PET-MAD-S 1.6 (machine-learned potential) gives trigonal As3 Ga5 In1 P3 (P3m1) an average volume per atom of 22 Å^3/atom.
optB88-vdW predicts that tetragonal Au4 Cu1 (I4/mmm) has an average volume per atom of 17 Å^3/atom.
HSE predicts that NbRu2Al (Fm-3m) (+1.6% uniaxial strain along [001]) has an average volume per atom of 14 Å^3/atom. As measured, unstrained NbRu2Al (Fm-3m) has a volume of 14.43 Å³/atom (diffraction).
SevenNet-0+D3(BJ) (machine-learned potential) gives monoclinic ordered Mg0.5Cd0.5Se0.5Te0.5 (Cc) an average volume per atom of 30 Å^3/atom.